Compound  Symmetry  Case  Functional  Remark  Work function [eV]  measured
C  R-3m  sheet, 2 layers  rev-vdW-DF2  doubtful  4.43  C (monolayer graphene, P63/mmc): work function = 4.52 eV (monolayer, scanning Kelvin probe force microscopy)
Ba₂GeSi  -  (010) film, about 8 Å thick (on the ordered crystal's own axes), with Pb for the outermost Si  r²SCAN  -  3.23  -
WMoSi₄(100)  C2/m, no. 12  15.7 Å film  PBEsol  -  4.51  -
SnGe  Imm2  (010) surface, 21.5 Å film, hydrogen-capped  LDA  -  4.04  -
TaSiC₂(112̄0)  R3m, no. 160  9.6 Å film  PBEsol  -  4.08  -
C49 TiSi2  Cmcm  (001) surface, 7.2 Å film  PBE  -  4.43  TiSi2 (Fddd): work function = 3.95 eV
AuAg  -  (11-20) film, about 9 Å thick ({110} on the underlying cubic axes), with Pd for the outermost Ag  PBE  -  4.78  -
PtSn4-type IrSn₄(001)  -  6.3 Å film  rev-vdW-DF2  -  4.26  -
AuCu₂(112̄0)  P3̄m1, no. 164  4.1 Å film  LDA  -  5.04  -
Ni2GeSi  Pmn21  (100) surface, 8.4 Å film  PBE  -  4.80  -
YPtGa₃(100)  I4̄m2, no. 119  4.1 Å film  PBEsol  -  4.19  -
NaAlSi  -  (100) film, about 8 Å thick, with Tl for the outermost Al  r²SCAN  -  3.67  -
LaNiZn(101̄0)  P6̄2m, no. 189  12.3 Å film  PBEsol  -  2.77  -
LaNiGa₂(100)  Cmmm, no. 65  6.4 Å film  r²SCAN  -  3.70  -
RuCoSi₄(110)  C2/m, no. 12  10.7 Å film  r²SCAN  -  4.80  -
Pd₂GeSi(100)  Pmn2₁, no. 31  7.0 Å film  LDA  -  4.84  -
FeSb₂  -  (010) film, about 13 Å thick, with P for the outermost Sb  LDA  -  4.81  -
Ni₃Cd₂Sn₂(110)  C2/m, no. 12  7.7 Å film  PBE  -  4.21  -
Ru2Cu3Al5  C2/m  (110) surface, 4.0 Å film  r²SCAN  -  4.55  -
HfSn₃Te₂S₆  -  sheet  LDA  doubtful  5.67  -
HfZr₂N₃(001)  Immm, no. 71  19.3 Å film  PBEsol  -  2.97  -
NiAs-type NiBi(112̄0)  -  6.2 Å film  PBEsol  -  4.44  -
hexagonal MoP(112̄0)  -  4.8 Å film  revPBE  -  4.73  -
η-AuSn4  Ccce  (001) surface, 10.0 Å film  revPBE  -  4.05  -